L10 NiFe (space group P4/mmm); PBEsol; density of states within about 0.2 eV of the Fermi level: 0.636 states/eV per atom; mean Fermi velocity: 4.565 10⁵ m/s; spin polarisation near the Fermi level: -31.68 %; largest spin moment on one atom: 2.533 μB; vs lab value: NiFe (alloy, Fm-3m): ordered moment 2.6 μB (for Fe, neutron diffuse scattering)
tetragonal Cu1 O2 Sn1 (space group #99), sheet, 1 layer; PBE+D3(BJ) (remark: doubtful); density of states within about 0.2 eV of the Fermi level: 0.243 states/eV per atom
monoclinic Al6 Co1 (001) surface (space group #12), 6.3 Å film; PBE; density of states within about 0.2 eV of the Fermi level: 0.532 states/eV per atom
NiCu2 (space group Immm), (100) surface, 5.0 Å film; PBEsol (remark: doubtful); density of states within about 0.2 eV of the Fermi level: 0.772 states/eV per atom